Calculated properties

AM05 predicts that AlN (F-43m) has a volume of 11 Å^3/atom. When AlN (P63mc) is measured, the volume is 10.43 Å³/atom (diffraction).

PBE predicts that Cd2STe (R3m) has a volume of 31 Å^3/atom.

PET-OMat-S (machine-learned potential) predicts that LaCuOS (P4/nmm) (+1.5% biaxial strain in the (110) plane) has a volume of 17 Å^3/atom. As measured, unstrained LaCuOS (P4/nmm) has a volume of 17.00 Å³/atom (diffraction).

r2SCAN+D3(BJ) predicts that AgWO3 (Pm-3m) has a volume of 12 Å^3/atom.

PET-OMat-S (machine-learned potential) gives Mo3Fe3AlGe (Pm) a volume of 14 Å^3/atom.

r2SCAN gives PbTi2SnO6 (P4mm) (biaxially strained by +1.5% in the (110) plane) a volume of 14 Å^3/atom.

r2SCAN predicts that Rb (Im-3m) has a volume of 95 Å^3/atom. Measurements on Rb (Im-3m) find a volume of 88.56 Å³/atom (90 K, diffraction).

PBE gives PdAuSn8 (C222) a volume of 26 Å^3/atom.